| Formula | Space group | Case | Theory | Remark | Result | experimental value |
|---|---|---|---|---|---|---|
| CsBiF4 | R-3m | +0.75% shear strain between [0001] and [1-100] | HSE06@PBE | - | calculated lowest direct band-gap energy E_dir 6.082 eV | - |
| ordered Ta0.5Nb0.5W2.5Mo0.5 | R3m, No. 160 | +0.8% biaxial strain in the (0001) plane | PBEsol | - | mean atomic volume 16 Å³/atom | - |
| Ta2ZrC3 | I4/mmm | - | LDA | - | N(E) within ~0.2 eV of E_F 0.299 states/eV per atom | - |
| rock salt HfN | Fm-3m, No. 225 | - | MS2 | - | N(E) within ~0.2 eV of E_F 0.299 states/eV per atom; Fermi-surface average of v_F 11.04 10⁵ m/s | - |
| anti-CdI2-type Ti2O | P-3m1 | - | PBEsol | - | N(E) within ~0.2 eV of E_F 0.365 states/eV per atom; Fermi-surface average of v_F 3.631 10⁵ m/s; orientationally averaged unscreened plasma frequency 3.617 eV; c-axis unscreened plasma energy 4.661 eV; direction-averaged resistivity scaling figure of merit (ρ_0λ) 16.31 10⁻¹⁶ Ω m²; basal-plane ρλ 22.41 10⁻¹⁶ Ω m² | - |
| Ag2O19V9 | C2/m, No. 12 | - | r2SCAN | - | magnetic moment per atom 0.3 μ_B/atom | - |
| Co2Fe5Ni3 | P4/mmm, No. 123 | - | EAM (force field) | - | mean atomic volume 11 Å³/atom | - |
| c-BN | - | - | PBEsol | - | ε_s 7 | static permittivity = 7.1 (zincblende) |
| AsBi2ClY2 | P3m1, No. 156 | - | PBE+D3(BJ) | - | formation energy from the elements -0.7 eV per atom | - |
| GeIn | I-4m2, No. 119 | - | PET-OMat-S (machine-learned potential) | without LO-TO splitting | highest phonon wavenumber at q = 0 (without LO–TO splitting) 129 cm⁻¹ | - |
| half-Heusler TiCoSb | F-43m | -2% biaxial strain in the (111) plane | GW (G₀W₀@PBEsol) | - | calculated E_gap 1.4 eV | - |
| C2NbTi | R-3m, No. 166 | - | PET-OMat-S (machine-learned potential) | - | mean atomic volume 11 Å³/atom | - |
| C5MoNb2Ta2 | R-3m, No. 166 | - | PBEsol | - | N(E) within ~0.2 eV of E_F 0.392 states/eV per atom | - |
| L10 FePt | P4/mmm, No. 123 | - | PET-OMat-S (machine-learned potential) | - | formation energy from the elements -0.2 eV per atom | formation enthalpy = -45.9 kJ/mol (give or take 0.02) |
| FeNiPt2 | P-6m2, No. 187 | - | SevenNet-l3i5 (machine-learned potential) | - | elastic modulus C44 63.88 GPa; ν (Hill average) 0.402; polycrystalline longitudinal elastic wave velocity v_l 4.957 km/s; transverse wave speed c_T in a polycrystalline solid 2.009 km/s; Debye temperature from elastic constants 284.0 K | - |
| N3NbTa2 | P-62m, No. 189 | at 4 GPa | PBEsol | - | relative change in volume ΔV/V_0 -1.190 % | - |
| ordered ZnGe0.25Si0.75N2 | P-4, No. 81 | +1.6% biaxial strain in the (110) plane | PET-OMAD-S (machine-learned potential) | - | mean atomic volume 11 Å³/atom | - |
| CMnMoN | P-6m2, No. 187 | +2.25% shear strain between [0001] and [1-100] | PBEsol | - | magnetic moment per atom 0.4 μ_B/atom | - |
| MgO3Zn2 | Cmc21, No. 36 | - | PET-OMAD-S+D3(BJ) (machine-learned potential) | - | mean atomic volume 12 Å³/atom | - |
| SnSi2Ge3 | Imm2 | -1% uniaxial strain along [010] | SevenNet-l3i5 (machine-learned potential) | - | mean atomic volume 24 Å³/atom | - |
| CaCuHfO4 | I4mm, No. 107 | - | SevenNet-l3i5 (machine-learned potential) | - | formation energy from the elements -2.4 eV per atom | - |
| tetragonal scheelite INaO4 | - | -3% biaxial strain in the (001) plane | PBE | - | mean atomic volume 15 Å³/atom | unstrained INaO4 (I41/a): volume = 14.18 Å³/atom (diffraction) |
| InN2Y | I41/amd, No. 141 | - | PET-OMat-S+D3(BJ) (machine-learned potential) | - | wavenumber of the lowest-lying optical phonon at the Brillouin zone centre (negative if imaginary) 123.9 cm⁻¹ | - |
| Pt7NiGe2Si6 | Pm | - | r2SCAN+rVV10 | - | N(E) within ~0.4 eV of E_F 0.245 states/eV per atom | - |
| Ga3AlO6 | R-3 | - | MACE-MPA-0 (machine-learned potential) | - | formation energy from the elements -2.3 eV per atom | - |
| Si2P2O | Cmc21 | - | SevenNet-0+D3(BJ) (machine-learned potential) | - | B_0 37 GPa | - |
| Fe5Ni3 | C222, No. 21 | +1% biaxial strain in the (001) plane | PBEsol | - | lattice parameter a 4.978 Å; b-axis lattice constant 7.247 Å; cell length c 4.907 Å; crystal density 8.543 g/cm3; mean NN distance 2.436 Å; shortest Ni nearest-neighbour distance 2.419 Å | - |
| trigonal Te | P3121, No. 152 | -2.25% uniaxial strain along [11-20], other dimensions held | PBE | without LO-TO splitting | highest phonon wavenumber at q = 0 (without LO–TO splitting) 127 cm⁻¹ | unstrained Te (trigonal, P3121): highest zone-centre phonon = 140 cm⁻¹ (300 K, Raman scattering) |
| Ag2NiO4 | I41/a, No. 88 | - | PBE | - | N(E) within ~0.4 eV of E_F 0.547 states/eV per atom | - |
| In7GaNSb7 | Cm | - | r2SCAN | - | calculated E_gap 0.0 eV | - |
| O6PbSrTiZr | P4mm, No. 99 | -3% uniaxial strain along [001] | MACE-MPA-0 (machine-learned potential) | - | strain energy 3.639 meV per atom; uniaxial normal stress (compression negative) -3.189 GPa | - |
| cubic Na3SbSe4 | - | - | MACE-MPA-0 (machine-learned potential) | - | wavenumber of the lowest-lying optical phonon at the Brillouin zone centre (negative if imaginary) 57.65 cm⁻¹ | - |